Calculated properties

cubic cadmium difluoride was studied in rev-vdW-DF2 (remark: without LO-TO splitting), where its highest phonon wavenumber at q = 0 (without LO–TO splitting) equals 296 1/cm. As measured, it has a highest zone-centre phonon of 315 cm⁻¹ (300 K, Raman scattering).
intermetallic CoAl2 (space group P-3m1) was studied in MEAM (force field) (remark: doubtful: it relaxed to a cell whose proportions differ from the given one's by over 8%; without LO-TO splitting), where its highest phonon wavenumber at q = 0 (without LO–TO splitting) equals 375 1/cm.
Within GGA-PBE, rutile zinc(II) fluoride (uniaxial [001] strain of +1.5%) (remark: without LO-TO splitting) is found to have a highest phonon wavenumber at q = 0 (without LO–TO splitting) of 484 1/cm. When unstrained ZnF2 (rutile, P42/mnm) is measured, the highest zone-centre phonon is 522 cm⁻¹ (single crystal, B2g mode).
Zn3S2Te (space group I-4m2) (-4.5% (001) biaxial strain, out-of-plane dimension fixed) was studied in GGA-PBE (remark: without LO-TO splitting), where its highest phonon wavenumber at q = 0 (without LO–TO splitting) equals 329 1/cm.
ordered Ge0.5Si4.5C (space group Pm) was studied in PET-OMAD-S (machine-learned potential) (remark: without LO-TO splitting), where its highest phonon wavenumber at q = 0 (without LO–TO splitting) equals 736 1/cm.
Zn2PBr (space group R3m) (+1% biaxial strain in the (0001) plane) was studied in PBE+D3(BJ) (remark: without LO-TO splitting), where its highest phonon wavenumber at q = 0 (without LO–TO splitting) equals 353 1/cm.
Within GGA-PBE, intermetallic PtMg2 (space group Fm-3m) (remark: without LO-TO splitting) is found to have a highest phonon wavenumber at q = 0 (without LO–TO splitting) of 269 1/cm.
2H-tungsten(IV) selenide (space group P63/mmc) (-3.6% (0001) biaxial strain, out-of-plane dimension fixed) was studied in optB88-vdW (remark: without LO-TO splitting), where its highest phonon wavenumber at q = 0 (without LO–TO splitting) equals 306 1/cm. Measurements on unstrained WSe2 (P63/mmc) find a highest zone-centre phonon of 310 cm⁻¹ (resonant Raman scattering).